1. TiO2-II (Pbcn), at 6 GPa: r2SCAN meta-GGA (remark: doubtful) average electron effective mass 2.10 m_0 [measured: TiO2 (anatase, I41/amd) at ambient pressure: electron mass = 1 m_e (smallest effective mass, slightly oxygen-deficient)]
2. WMoN2 (R3), (11-20) biaxial strain, ε = +1.2%: DFT (PBEsol) lattice constant c 17.27 Å, ρ_calc 12.78 g/cc, average nearest-neighbor distance 2.170 Å, minimum first-shell distance around W 2.162 Å, maximum first-shell W–neighbour separation r_max 2.180 Å, strain perpendicular to the (11-20) plane -0.906 %
3. LaSc2In2N5 (R3m): revPBE (remark: doubtful: it includes the strain energy of another functional's geometry) ΔH_f -0.86 eV/atom
4. CuScPCl (R3m): r2SCAN+D3(BJ)-ATM total magnetic moment per atom 0.12 μB/atom
5. t-hafnium oxide: DFT (PBEsol) minimum optical phonon frequency ω_min at the Γ point (imaginary modes negative) 101.2 1/cm
6. trigonal Te (P3121), -3% biaxial strain in the (0001) plane: PBE+D3(BJ) (remark: without LO-TO splitting) ω_max(Γ) 122 1/cm [measured: unstrained Te (P3221): highest zone-centre phonon = 141 cm⁻¹ (Raman at room temperature)]
7. Sr4RhTaO8 (C2/m): r2SCAN meta-GGA (remark: doubtful: it includes the strain energy of another functional's geometry) ΔH_f -2.83 eV/atom
8. B5P3As2 (R3m): GFN1-xTB (tight binding) hole conductivity effective mass (directional harmonic mean) 0.221 m_0, VRH shear modulus G 132.7 GPa, Young's modulus (Voigt–Reuss–Hill average) 312.3 GPa, C11 353.4 GPa, C12 73.37 GPa
9. Ga5P4As (R3m): GFN1-xTB (tight binding) C44 33.51 GPa, Poisson's ratio ν_H in the Hill approximation 0.261, empirically estimated Vickers hardness 5.685 GPa, speed of sound (longitudinal, polycrystalline) 5.403 km s⁻¹, polycrystalline transverse sound velocity 3.071 km s⁻¹, Debye temperature from elastic constants 358.6 K
10. TiNb2N3 (C2/m), (001) biaxial strain, ε = +1.5%: DFT (PBE) near-Fermi-level density of states (DOS, window half-width ≈ 0.4 eV) 0.452 states/eV per atom
11. CaSrSn2O6 (P4/mmm): revTPSS (remark: doubtful: it includes the strain energy of another functional's geometry) ΔH_f -2.27 eV/atom
12. ZrGe2SiO8 (Immm): r2SCAN meta-GGA atomic volume 9.8 Å³ per atom
13. ScCdInO4 (R3m): DFT-LDA minimum optical phonon frequency ω_min at the Γ point (imaginary modes negative) 56.93 1/cm
14. GaAl2 (P-3m1), under uniaxial strain of +1.5% in the [0001] direction: PET-OMAD-S (machine-learned potential) (remark: without LO-TO splitting) ω_max(Γ) 263 1/cm
15. 2H-silicon carbide (P63mc): DFT-LDA hole conductivity effective mass (directional harmonic mean) 0.753 m_0, VRH shear modulus G 189.6 GPa, Young's modulus (Voigt–Reuss–Hill average) 446.8 GPa, C11 520.3 GPa, C12 116.6 GPa [measured: SiC (4H, P63mc): hole mass = 1 m_e (300 K); SiC (phase not stated): shear modulus = 169 GPa (296 K, listed among synthetic fibers); SiC (α, P63mc): Young's modulus = 390 GPa (ceramic, sintered)]
16. RuRhAl (Pmmm): SevenNet-0 (machine-learned potential) incompressibility 191 GPa